Calculated properties

Y3Sc4N7 (R3m) was studied in PET-OMat-S (machine-learned potential), where its shear modulus (Hill average) equals 130.2 GPa, its Young's modulus (Hill average) equals 312.4 GPa, its elastic constant C11 equals 346.4 GPa, its elastic constant C12 equals 92.23 GPa, its elastic constant C13 equals 79.26 GPa and its elastic constant C33 equals 364.6 GPa.
Within PBEsol, Ca2Zr3O8 (C2/m) is found to have a static dielectric constant of 17.
TaNbBi2O10 (Amm2) was studied in HISS, where its calculated smallest direct gap equals 4.201 eV, its shear modulus (Hill average) equals 24.75 GPa, its Young's modulus (Hill average) equals 67.20 GPa, its Poisson's ratio (Hill average) equals 0.358, its longitudinal speed of sound in a polycrystal equals 4.432 km/s and its transverse speed of sound in a polycrystal equals 2.086 km/s.
NiBa2Si3 (Pmm2) was studied in r2SCAN, where its density equals 4.689 g/cm³, its mean distance to the nearest neighbour equals 2.701 Å, its lattice constant a equals 3.997 Å, its lattice constant b equals 5.098 Å, its lattice constant c equals 7.257 Å and its mean distance from the Ba site to its 12 nearest neighbours equals 3.477 Å.
Within HSE06, CaMnAgGe2 (F222) is found to have a calculated band gap of 0.0 eV.
Within PET-MAD-S 1.6 (machine-learned potential), Hf3TiRh2 (P4/mmm) is found to have a formation energy of -0.6 eV per atom.
Within HSE06, L12 TiIr3 (Pm-3m) (+2% biaxial strain in the (111) plane) is found to have a density of states within about 0.2 eV of the Fermi level of 0.511 states/eV per atom, a mean Fermi velocity of 5.521 10⁵ m/s, an energy relative to the unstrained cell of 25.95 meV/atom and a mean in-plane stress, positive in tension of 13.99 GPa.
Within OFR2, molybdenum dinitride (P-6m2) (biaxial ε∥ = -3%, (0001) plane) is found to have an energy relative to the unstrained cell of 37.41 meV/atom and a mean in-plane stress, positive in tension of -21.74 GPa.
Within SCAN+rVV10, PdTiSi (P-62m) is found to have a density of states within about 0.2 eV of the Fermi level of 0.507 states/eV per atom.
Ru5WN3 (P3m1) was studied in r2SCAN+SOC, where its density of states within about 0.2 eV of the Fermi level equals 0.980 states/eV per atom.
Within PBEsol, CuFr5O2Po (P4/mmm) (+1% [110] uniaxial strain) is found to have a lowest optical phonon at the zone centre (negative if imaginary) of 25.28 cm⁻¹.
CrTiWN3 (P3m1) was studied in r2SCAN+rVV10, where its formation energy equals -0.9 eV per atom.
Within r2SCAN, Al2PAs (P-4m2) (P = 2 GPa) is found to have a calculated smallest direct gap of 1.768 eV.
Zn4YBa (Immm) was studied in MACE-MPA-0 (machine-learned potential) (remark: doubtful: it relaxed to a cell whose proportions differ from the given one's by over 8%), where its shear modulus (Hill average) equals 17.12 GPa, its Young's modulus (Hill average) equals 44.77 GPa, its Poisson's ratio (Hill average) equals 0.308, its longitudinal speed of sound in a polycrystal equals 3.327 km/s, its transverse speed of sound in a polycrystal equals 1.754 km/s and its elastic Debye temperature equals 201.7 K.
PbPd7 (I4/mmm) was studied in PET-OMAD-S (machine-learned potential), where its bulk modulus equals 167 GPa.
cadmium germanium nitride (R-3m) was studied in PBEsol, where its lowest optical phonon at the zone centre (negative if imaginary) equals 78.23 cm⁻¹.
Ga5InTe3Se3 (Cm) (+1% [010] uniaxial strain) was studied in r2SCAN+D3(BJ), where its lowest optical phonon at the zone centre (negative if imaginary) equals 42.52 cm⁻¹.
Within r2SCAN, V2CO (R3m) is found to have a formation energy of -1.3 eV per atom.
Within HSE06, ZnCuZr4 (P4/mmm) is found to have a density of states within about 0.2 eV of the Fermi level of 0.643 states/eV per atom.
W2TaTi2N5 (P3m1) was studied in r2SCAN, where its lattice constant a equals 2.893 Å, its lattice constant c equals 13.97 Å, its density equals 11.72 g/cm³ and its mean distance to the nearest neighbour equals 2.147 Å.
Bi4Ga4CdSe (R3m) (at the lattice parameters of CdGa4Sb4Se) was studied in PBEsol, where its lowest optical phonon at the zone centre (negative if imaginary) equals 17.56 cm⁻¹.
VTl3Se4 (I-43m) (biaxial ε∥ = +3%, (111) plane) was studied in r2SCAN, where its lattice constant a equals 7.895 Å, its density equals 6.631 g/cm³, its mean distance to the nearest neighbour equals 2.630 Å, its shortest distance from V to its first shell of neighbours equals 2.272 Å, its longest distance from V to its first shell of neighbours equals 2.288 Å and its strain normal to the (111) plane equals -3.429 %.
Within rVV10, Pt2NbS5Se (P3m1) is found to have a density of states within about 0.2 eV of the Fermi level of 0.294 states/eV per atom, a shear modulus (Hill average) of 30.35 GPa, a Young's modulus (Hill average) of 75.55 GPa, an elastic constant C11 of 161.5 GPa, an elastic constant C12 of 47.49 GPa and an elastic constant C13 of 25.06 GPa.
As measured, AuLiS (Fddd) has a volume of 18.69 Å³/atom (153 K, diffraction). Within PBEsol, AuLiS (Cmcm) is found to have a volume of 19 Å³ per atom.